Compound	Space group	Functional	Cell volume per atom [Å³ per atom]	experiment
monoclinic AuIn2	C2/c	DFT-HSE06	22.3	AuIn2 (Fm-3m): volume 22.91 Å³/atom (diffraction)
Nb2V3Zn	Amm2	DFT-HSE06	15.1	-
NaAgC2	P4/mmm	optB86b-vdW	18.2	-
2H-Ge	-	AM05	23.2	Ge (Fd-3m): volume 22.64 Å³/atom (298 K, diffraction)
cubic Al3Ge	Pm-3m	DFT-PBEsol	16.7	-
trigonal MgLuNi2P2	P-3m1	r2SCAN+rVV10	15.1	-
trigonal TiSTe	P-3m1	optB88-vdW	23.4	-
TiV5Sb2	P-4m2	MACE-MPA-0 (machine-learned potential)	15.5	-